Computed values

DFT (PBEsol) run on Ti3AuC in Pm-3m, neutral Au self-interstitial, 40-atom cell, from the pure elements finished: formation energy = 3.16 eV
DFT (PBEsol) run on ScHfCo2 in P4/mmm, (110) slab, 8.8 Å film finished: net magnetic moment = 0.02 μB/atom
DFT-LDA run on CaCu4Zn4 in I4/m, (101) slab, 11.4 Å film finished: work function = 4.39 eV
TASK run on Cu2SnTe3 in Imm2, (100) surface, 8.6 Å film finished: work function = 5.01 eV
DFT (PBEsol) run on Ni3PdPt4Sn4 in Cm (remark: doubtful: a label or description may not fit the structure that was computed) finished: energy of mixing from PdPtSn and NiPtSn in the P21/m structure = 35.46 meV/atom
MACE-MPA-0 (machine-learned potential) run on Ru5Rh3Co4 in P3m1 finished: bulk modulus = 269 GPa
MN15 run on Fr2PdSe2 in Immm finished: calculated widest gap near the Fermi level = 3.267 eV, calculated gap between filled and empty levels = 3.267 eV
r2SCAN meta-GGA run on Tl2Cu2HfS4 in C2/m, (010) slab, 7.4 Å film finished: ionization energy = 5.12 eV
DFT-LDA run on rock-salt GaTe in Fm-3m, P substituting for Te, 1 in 16 (remark: doubtful: it includes the strain energy of another functional's geometry) finished: substitution energy = 0.61 eV
DFT (PBEsol) run on Mg5Zn3O8 in P3m1, neutral O vacancy (site 1 of 8), 48-atom cell, from the pure elements finished: formation energy = 4.35 eV
HISS run on YScAl2N4 in R3m, (11-20) slab, 4.7 Å film finished: electron affinity = 2.05 eV
HSE06 hybrid DFT run on Ti2Ta2C3 in C2/m, (001) surface, 15.5 Å film (remark: doubtful: it includes the strain energy of another functional's geometry) finished: surface energy = 2.43 J/m2
DFT (PBEsol) run on Fr4HfTe4 in I-42m finished: volume = 51.0 Å³/atom
r2SCAN meta-GGA run on Sr2CuO2Br in R-3m finished: lattice constant a = 4.043 Å, lattice constant c = 28.32 Å; vs measured: a = 4.024, c = 28.511 Å (diffraction)
r2SCAN meta-GGA run on VTaO4 in P21/c, (010) slab, 9.4 Å film finished: net magnetic moment = 0.33 μB/atom
r2SCAN meta-GGA run on Ti2NbAl9 in I4/mmm, neutral antisite Nb on the Ti sublattice, 48-atom cell finished: mean outward shift of the defect site's first shell of neighbours = 0.010 Å, largest shift of a host atom = 0.013 Å
HISS run on Co4PdAl5 in P4/mmm, (110) surface, 4.0 Å film (remark: doubtful: it includes the strain energy of another functional's geometry) finished: surface energy = 2.44 J/m2
r2SCAN+D3(BJ) run on Pt5S2Se6Te2 in Cm finished: density of states within about 0.4 eV of the Fermi level = 0.232 states/eV per atom
r2SCAN+SOC run on Ba2MgP2 in Ibam, neutral Mg interstitial, 30-atom cell, from the pure elements (remark: doubtful: it includes the strain energy of another functional's geometry) finished: formation energy = 1.88 eV
r2SCAN+SOC run on V2GaC in P63/mmc, (11-20) slab, 4.4 Å film finished: density of states within about 0.2 eV of the Fermi level = 0.444 states/eV per atom
DFT-LDA run on La2Cu3GaGe4 in P-4m2, Pb at the Ge position (site 1 of 3), 1 in 16 finished: density of states within about 0.4 eV of the Fermi level = 0.265 states/eV per atom
GFN1-xTB (tight binding) run on In2AlGa3P6 in Cm finished: volume = 23.9 Å³/atom
HISS run on FeCo3Ga2 in P4/mmm, (101) slab, 5.4 Å film finished: work function = 4.24 eV
HSE06 hybrid DFT run on BaMg6Ag4 in P-6m2, neutral Mg monovacancy (11-fold site), 33-atom cell finished: density of states within about 0.4 eV of the Fermi level = 0.462 states/eV per atom
r2SCAN+D3(BJ) run on Sr2ScZrO6 in C2/m, F at the O position (3-fold site), 1 in 18 finished: density of states within about 0.4 eV of the Fermi level = 0.713 states/eV per atom
DFT-LDA run on AgHg2BS4 in Pmn21, Cl substituting for S (site 3 of 3), 1 in 16 (remark: doubtful: it includes the strain energy of another functional's geometry) finished: substitution energy = 1.03 eV
r2SCAN+SOC run on perovskite strontium germanate finished: calculated widest gap near the Fermi level = 0.947 eV, calculated gap between filled and empty levels = 0.947 eV; vs measured: band gap 2.8 eV (cubic perovskite)
DFT (PBEsol) run on Zr5Ru in P4/mmm, (110) surface, 6.9 Å film finished: density of states within about 0.2 eV of the Fermi level = 1.232 states/eV per atom
vdW-DF-cx run on Ti5TaIr2 in P-4m2, neutral Ti vacancy (site 2 of 2), 32-atom cell, from the pure elements (remark: doubtful: it includes the strain energy of another functional's geometry) finished: formation energy = 3.05 eV
r2SCAN meta-GGA run on nickel germanate (Ni2GeO4) in Fd-3m, Al at the Ni position, 1 in 8 finished: lattice constant a = 8.215 Å, mean distance from the doped site to its 6 nearest neighbours = 1.933 Å, change in volume per atom = -0.295 %
r2SCAN+rVV10 run on Sc2TiGa9 in P4/mmm finished: density of states within about 0.4 eV of the Fermi level = 0.371 states/eV per atom
DFT-LDA run on Na3HgF6 in R3 (remark: doubtful: the average over energy may be far from the value at the Fermi level itself, and can even change the other way) finished: density of states within about 0.4 eV of the Fermi level = 0.551 states/eV per atom